Computed values

Compound & Symmetry & Case & observed & Method & Remark & Result \\
\hline
Nb5Se2 & #139 & - & - & r2SCAN+D3(BJ) & - & unit-cell parameter a 3.348 Å; lattice constant c 23.29 Å \\
Ir3Co2 & #166 & - & - & PET-OMat-S (machine-learned potential) & - & softest optical mode frequency at q = 0 (negative if unstable) 63.52 cm^-1 \\
Ca5Mg & #187 & (11-20)-oriented surface, 3.8-Å-thick slab & - & r2SCAN+D3(BJ)-ATM & - & specific surface energy 0.6 J m⁻² \\
NbIn & #139 & - & - & r2SCAN+SOC & - & near-Fermi-level density of states (DOS, window half-width ≈ 0.4 eV) 0.599 states/eV per atom \\
PbZnSe2 & P63mc & sheet, 1 layer & - & rev-vdW-DF2 & doubtful & EA 2.9 eV \\
PtPbAsO6 & P312 & neutral O interstitial, 27-atom cell, from the pure elements & - & r2SCAN+rVV10 & - & ΔEf 1.7 eV \\
Y2Pd2In & - & slab cut parallel to the (100) plane, approx. thickness 8 Å, Pt instead of the outermost Pd & - & r2SCAN & - & calculated band gap Eg 0.0 eV \\
InAl3As3Sb & #5 & neutral As monovacancy (V(As)) (next to 2 Al and 2 In), pure-element reservoirs, 48-atom supercell & - & optB88-vdW & doubtful: it includes the strain energy of another functional's geometry & ΔEf 2.6 eV \\
open-framework Si (Si24) & #63 & substitutional Ti atom (Ti(Si)) (site 3 of 3), 1/36 substitution & - & HSE06 & - & substitution energy 2.1 eV \\
Sc2BiO & #129 & (100)-oriented surface, 10.5-Å-thick slab & - & r2SCAN+rVV10 & - & specific surface energy 1.2 J m⁻² \\
purple plague (AuAl2) & Fm-3m & W substituting for Al, 1 in 16 & - & vdW-DF-C09 & - & near-Fermi-level density of states (DOS, window half-width ≈ 0.4 eV) 0.271 states/eV per atom \\
InAl2N3 & #146 & Sn on the Al site (Sn(Al)) (site 2 of 2), 1/8 substitution & - & HSE06 & - & calculated maximum bandgap in the neighbourhood of the Fermi energy 2.072 eV; calculated HOMO-LUMO gap 0.000 eV \\
La3O4At & P4/mmm & Se substituting for O, 1 in 16 & - & HSE06 & - & calculated maximum bandgap in the neighbourhood of the Fermi energy 2.743 eV; calculated HOMO-LUMO gap 2.743 eV \\
RbLiGeF6 & #149 & (11-20)-oriented surface, 7.8-Å-thick slab & - & SevenNet-l3i5 (machine-learned potential) & - & specific surface energy 0.6 J m⁻² \\
Mg8In3 & C2/m & - & - & r2SCAN & - & calculated band gap Eg 0.0 eV \\
In6GaAs2PSb4 & Cm & - & - & BEEF-vdW & doubtful: it includes the strain energy of another functional's geometry & formation energy per atom -0.1 eV per atom \\
CaCo3B2 & #191 & neutral B monovacancy (V(B)), pure-element reservoirs, 36-atom supercell & - & HSE06 & doubtful: it includes the strain energy of another functional's geometry & ΔEf 3.0 eV \\
Ca2SnSe4 & #65 & neutral Se monovacancy (V(Se)) (4-fold site), calculated in a cell of 28 atoms & - & HSE06 & - & calculated HOMO-LUMO gap 0.907 eV \\
NbWS2Te2 & - & two-dimensional (2D) nanosheet & - & r2SCAN & doubtful & work function 5.1 eV \\
HfZrTi6N8 & #69 & - & - & GFN1-xTB (tight binding) & - & bulk modulus B0 227 GPa \\
HgAs2 & #164 & (11-20)-oriented surface, 7.4-Å-thick slab & - & optB88-vdW & - & ionisation energy 4.6 eV \\
VPtS2Se2 & C2/m & sheet, 2 layers & - & r2SCAN+D3(BJ) & - & magnetization M 0.2 μ_B/atom \\
Ta4Mo3 & #12 & (100)-oriented surface, 15.2-Å-thick slab & - & LDA & - & calculated band gap Eg 0.0 eV \\
CoPt3 & #47 & Zn on the Pt site (Zn(Pt)) (next to 4 Co and 8 Pt), with 16.7% zinc & - & PBEsol+DMFT & - & largest paramagnetic-state d-shell local moment at long times 1.453 μB; maximum instantaneous local moment of a d shell 1.847 μB \\
SnTiO3 & #2 & Bi on the Sn site (Bi(Sn)), 1/6 substitution & undoped SnTiO3 (R-3): band gap 1.82 eV (powder, diffuse reflectance) & HSE06 & - & calculated maximum bandgap in the neighbourhood of the Fermi energy 1.556 eV; calculated HOMO-LUMO gap 1.472 eV; total magnetic moment per cell 1 μB; largest atomic spin magnetic moment 0.687 μB \\
Ni2AlO4 & #141 & Si on the Al site (Si(Al)), 1/4 substitution & - & PBEsol & - & near-Fermi-level density of states (DOS, window half-width ≈ 0.4 eV) 0.563 states/eV per atom; spin polarization ratio near the Fermi energy 49.35 %; total magnetic moment per cell 13 μB; largest atomic spin magnetic moment 1.307 μB \\
Ca4BiTe2Br & #139 & (100)-oriented surface, 12.5-Å-thick slab & - & r2SCAN & - & calculated direct band gap 1.584 eV \\
Y6CoBiSb & #174 & - & - & PBEsol & - & formation energy per atom -0.6 eV per atom \\
Al4PAs3 & #156 & (11-20)-oriented surface, 6.0-Å-thick slab & - & HSE06 & - & calculated band gap Eg 1.8 eV \\
Cd3HgS2Se2 & #160 & Ga on the Hg site (Ga(Hg)), 1/4 substitution & - & PET-MAD-S 1.6 (machine-learned potential) & - & substitution energy -0.9 eV \\
Ti3Cu4Si2 & #189 & (10-10)-oriented surface, 20.9-Å-thick slab & - & r2SCAN & - & specific surface energy 2.3 J m⁻² \\
B8 AlP & - & neutral Al on the P site (Al(P)), supercell of 72 atoms, under phosphorus-rich conditions & - & PBEsol & doubtful & ΔEf 3.0 eV \\